Computed values

formula & space group & system & method & remark & result & measured \\
\hline
Pt2B & P63/mmc & - & revTPSS & - & net magnetization 0.00 μB per atom & - \\
CsO$_{6}$ScSe$_{2}$ & Pnma & - & RPBE & it relaxed far from the starting structure & atomic volume 19.9 Å3/atom & volume = 17.12 Å³/atom (298 K, diffraction) \\
1T-chromium ditelluride & P-3m1 & - & B3LYP & - & atomic volume 29.4 Å3/atom & - \\
elpasolite CABB & - & r2SCAN+rVV10 optimized structure & G0W0@PBE & - & computed bandgap 2.43 eV & band gap = 1.95 eV (double perovskite, single crystal, indirect) \\
orthorhombic heptachromium tricarbide & - & - & revTPSS & - & atomic volume 9.2 Å3/atom & volume = 9.63 Å³/atom (diffraction) \\
cobalt triphosphide skutterudite & - & - & r2SCAN0 & - & atomic volume 14.0 Å3/atom & volume = 14.33 Å³/atom (diffraction) \\
vanadium(III) oxide chloride & Pmmn & - & PBE+D3 & - & site-resolved spin magnetic moment of V 1.18 Bohr magnetons & ordered moment = 1.48 μB (orthorhombic, for V, 4 K) \\
L12 Pd$_{3}$Y & - & - & optB86b-vdW & - & atomic volume 17.1 Å3/atom & volume = 16.83 Å³/atom (diffraction) \\
EuVO4 & I41/amd & - & optB88-vdW & - & cell parameter a 7.292 Å; unit cell dimension c 6.418 Å & a = 7.237, c = 6.367 Å (zircon) \\
elemental silicon & - & - & rVV10 & - & cell parameter a 5.490 Å & a = 5.43 Å (298 K) \\
thulium sesquisulfide & Ia-3 & - & hybrid DFT (HSE06) & 4f levels left out & computed bandgap 3.20 eV & Tm2S3 (cubic): band gap = 2.43 eV \\
hexagonal tantalum disilicide & - & - & AM05 & - & cell parameter a 4.746 Å; unit cell dimension c 6.551 Å & a = 4.784, c = 6.57 Å (hexagonal) \\
dicalcium cuprate & Immm & - & vdW-DF3-opt2, Reuss's bound, as under hydrostatic pressure & - & bulk modulus 116 GPa & - \\
barium gadolinium niobate double perovskite & I4/m & - & r2SCAN0 & - & net magnetization 0.70 μB per atom & - \\
rock-salt tantalum monocarbide & Fm-3m & - & revTPSS & - & formation energy per atom -0.70 eV atom⁻¹ & formation enthalpy = -142 kJ/mol (298 K) \\
wolframite nickel(II) tungstate & - & - & DFT (r2SCAN) & - & cell parameter a 4.587 Å; b 5.663 Å; unit cell dimension c 4.907 Å; β angle 89.87 degrees & a = 4.599, c = 4.907 Å (monoclinic wolframite, diffraction, on the paper's own axes) \\